ThP2S6 (P4_2/m) by HSE06+D3 → calculated bandgap energy 3.57 eV
LiAlI4 (lithium aluminum iodide) (Pc) by r2SCAN → high-frequency dielectric constant 3.45
ZrO2 (P-43m) by r2SCAN → atomic volume 11.2 Å³/atom; vs experiment: ZrO2 (P21/c): volume 11.73 Å³/atom (298 K, diffraction)
ScTeBr (P21/m) by r²SCAN+D4 → smallest separation ΔE_min to the next band for near-edge hole states 0.29 eV, smallest principal effective mass of holes 0.24 m_0, hole effective mass in the heaviest direction 11.83 m_0, splitting between the top two valence bands at the VBM 0.39 eV, valence-band effective mass ratio of the heaviest to the lightest in-plane direction 3.9, m_h* (lightest in-plane direction) 0.24 m_0